Calculated properties

When PdNi<sub>3</sub> (space group Cmmm, no. 65) is calculated with DFT-LDA, the net magnetic moment μ is 0.6 μ_B/atom. In experiments on Ni0.75Pd0.25 (alloy, Fm-3m), the saturation moment per atom is 0.59 μB.

We ran RPBE on SiSn (space group Cm) and found that its atomic volume is 29 Å3/atom.